Simulation summary

ThMo2Ge2 (space group Imma) was studied in r2SCAN meta-GGA, where its volume equals 20.1 Å³ per atom.
Within optB86b-vdW, Pt₄Zn₂Ga (space group Immm, #71) is found to have a volume of 14.7 Å³ per atom.
Within r2SCAN meta-GGA, LuSc₃Mo₄C₈ (space group P3m1, #156) is found to have a volume of 11.3 Å³ per atom.
Within DFT (PBEsol), a (011)-oriented surface of Ir₄Ga₅P (space group Pna2₁, #33) is found to have a surface energy of 1.53 J/m².
Within HSE06 with independent particles, at long wavelengths, MgMo₂S₄ (space group P1̄, #2) (wavelength: 193) is found to have a long-wave refractive index by independent particles on HSE06's bands of 3.31 and a long-wave birefringence by independent particles on HSE06's bands of 0.794.
Within r2SCAN+rVV10, ScGeTe₃ (space group R3̄, #148) is found to have a net magnetic moment of 0.00 μB per atom.
CdGeTe₂ (space group R3m, #160) was studied in HSE06 hybrid DFT, where its calculated least direct gap equals 0.45 eV and its calculated band gap with spin-orbit coupling equals 0.00 eV.
When BaRuO3 (Pm-3m) is measured, the saturation moment per atom is 0.16 μB (3C cubic perovskite). Within r2SCAN meta-GGA, 3C-barium ruthenium trioxide is found to have a largest atomic moment of 1.23 μB, a magnetisation of 0.39 T, a size of the spin polarisation at Fermi level of 59 % and a lead of parallel spins over the best other order of 24 meV per magnetic atom.
Na₅Mn₂ScF₁₂ (space group P1̄, #2) was studied in a learned potential, harmonic, on a structure that the potential relaxed and DFT didn't, where its lowest optical phonon at Γ (negative if imaginary) by a learned potential equals 52 cm⁻¹, its highest phonon at Γ without the LO shift by a learned potential equals 532 cm⁻¹, its lowest phonon among the waves that double the cell (negative if imaginary) by a learned potential equals 46 cm⁻¹, its most imaginary phonon (negative, or 0 if there is none) by a learned potential equals 0 cm⁻¹, its top of the phonon spectrum by a learned potential equals 578 cm⁻¹ and its mean phonon frequency by a learned potential equals 242 cm⁻¹.
Within r2SCAN meta-GGA, Tl3VO4 (space group P63) is found to have an electronic permittivity by r2SCAN of 5.21.
NaScTi₂O₆ (space group R3, #146) was studied in PBE0, where its formation energy equals -3.12 eV per atom.
Within r2SCAN+rVV10, Li3AgIn4Se4S4 (space group R3m) is found to have a net magnetic moment of 0.00 μB per atom.